DFT results

Compound	Space group	Case	lab value	Functional	Result
In6Se7	P21/m	temperature: 600, bands: hse06, doping: 19	-	Boltzmann transport in two models of scattering (r2SCAN's bands fitted to HSE06's, with spin-orbit coupling)	two-signed S(600 K) 0.0 uV/K
elpasolite AlNaRb2F6	-	-	-	r²SCAN	total magnetic moment per atom 0.0 μB per atom
KP	P212121	-	volume = 27.59 Å³/atom (diffraction)	HSE	average volume per atom 28 Å^3/atom
SnTi3N2	P6_3/mmc, #194	-	-	the bands' velocities (r2SCAN, with PBEsol's spin-orbit correction)	r2SCAN plasma frequency 3.67 eV
Cu2ZnSiSe2S2	C2	-	-	HSE06+D3	average volume per atom 19 Å^3/atom
NiPr	Cmcm, #63	-	-	r²SCAN	crystal density 7.48 g cm⁻³; energy above the convex hull of competing phases -13 meV atom⁻¹; electronic density of states at the Fermi level N(E_F) 0.77 per eV per atom
AlCs3O3	P2_1/c, #14	-	-	r2SCAN0, of the electrons alone, at long wavelengths	birefringence Δn 0.030; refraction index 1.695
oP10-CrB4	-	-	bulk modulus = 230 GPa (powder, high-pressure X-ray diffraction)	r²SCAN	compression modulus 282 GPa
CdMg2S3	P-3m1, #164	-	-	r2SCAN+rVV10	average volume per atom 18 Å^3/atom
Co4YCa	F-43m, #216	-	-	r²SCAN	average volume per atom 15 Å^3/atom
Mo3Ir	Pm-3n	(211) surface	-	GGA-PBEsol	E_surf 3.1 J m⁻²
CdIn2GeN4	Pmn21	temperature: 300	-	r²SCAN	maximum directional lattice thermal conductivity at 300 K from the Boltzmann transport equation with r2SCAN 31.96 W/(m K); lattice contribution to the thermal conductivity at 300 K (directional average, single isotope per element, r2SCAN + BTE) 31.51 W/(m K); four-phonon scattering rate of heat-carrying phonons normalized to their total rate at 300 K (Boltzmann equation, r2SCAN functional) 4.9 %; phonon MFP at 50% of cumulative κ_L at 300 K from the Boltzmann transport equation with r2SCAN 288.6 nm; BTE-calculated LTC along the a axis at 300 K using r2SCAN 31.02 W/(m K); κ_ph(300 K) parallel to b from the Peierls–Boltzmann equation at the r²SCAN level 27.93 W/(m K)
ordered Hg0.75Cd0.25Te	P-43m, #215	-	-	r2SCAN+rVV10	average volume per atom 35 Å^3/atom
BiSnSm(150) surface	Cmcm, #63	-	-	r2SCAN+rVV10	electron work function 4.0 eV
Li2SiSe3(100) surface	Cmc2_1, #36	-	-	r²SCAN	E_surf 0.2 J m⁻²
AgNi2La2	Cmmm, #65	-	-	anisotropic Eliashberg theory in r2SCAN	T_c (anisotropic Eliashberg, r2SCAN, any SOC correction included) 1.6 K